DFT results

formula	space group	case	experiment	method	calculated band gap [eV]
cubic perovskite lanthanum scandium oxide	-	-	LaScO3 (Pnma): band gap 6.0 eV (onset of optical conductivity)	LDA+U	2.8
Nb₂Cu	#123	-	-	LDA (VWN)	0.0
hafnium zirconate	#59	-0.75% equibiaxial strain in (001)	-	DFT-PBEsol	4.2
tin(II) oxide	#31	uniaxially strained by +0.5% along [001]	unstrained SnO (P4/nmm): band gap 0.7 eV	PBE0@PBE	2.7
AlAsS₂Se₂	#81	uniaxial [110] strain of +2%, laterally clamped	-	HSE06@PBE	2.0
α-cristobalite silicon(IV) oxide	#92	uniaxially strained by -0.5% along [001]	unstrained SiO2 (phase not stated): band gap 9.0 eV (300 K)	DFT-PBE	5.5
In4NPAs2	Cm	+1% biaxial strain in the (001) plane	-	DFT (r2SCAN)	0.0
MgPbAs₂	#156	at the lattice parameters of MgSnAs₂	-	PBEsol+D3	0.0
yttrium platinum bismuth	#216	-3% equibiaxial strain in (111)	-	hybrid DFT (HSE06)	0.0
MnCoNi₆	#25	-	-	DFT (r2SCAN)	0.0
Cr2NbMoN4	P3m1	+0.5% biaxial strain in the (0001) plane	-	vdW-DF-C09	0.0
InGa₂AlO₆	#8	-	-	DFT-PBE	1.7
Re₂N₃F₃	#5	-	-	DFT-PBEsol	0.0
CsCl-type caesium auride	#221	-	optical gap 2.6 eV (optical absorption)	RPBE	1.4
VCoSi	#62	-	-	LDA (VWN)	0.0
Cd2HgF6	C2/c	-	-	hybrid DFT (HSE06)	4.0
TiTaMo₄	#10	-	-	DFT (LDA)	0.0
Ge₃Si₅C₄	#6	+1.6% equibiaxial strain in (100)	-	rSCAN	0.0
TaSi₃C₂Ge₂	#35	at a pressure of 5 GPa	-	GFN1-xTB (tight binding)	0.0
V₂Cl	#21	-	-	DFT-PBE	0.0
cesium hexafluoroniobate(V)	#148	uniaxially strained by -0.5% along [0001]	-	HSE06@PBE	8.2
Sr2ZrTiO6	Fm-3m	-	-	hybrid DFT (HSE06)	3.9
TaNbMoP₃	#38	-	-	DFT (r2SCAN)	0.0
Li₅InN₂Te	#123	-	-	hybrid DFT (HSE06)	1.4